DFT results

At the AM05 level, CdCrMnO$_4$ (space group C2/c) (+3.6% shear strain between [100] and [010]) shows a largest atomic spin magnetic moment of 3.571 μ_B.

According to revTPSS, MnGeO$_3$ ilmenite (-3.6% uniaxial strain along [0001], other dimensions held) has a largest atomic spin magnetic moment of 4.375 μ_B. Experimentally, unstrained MnGeO3 (R-3) has an ordered moment of 4.6 μB (for Mn, 4.2 K, time-of-flight neutron powder diffraction).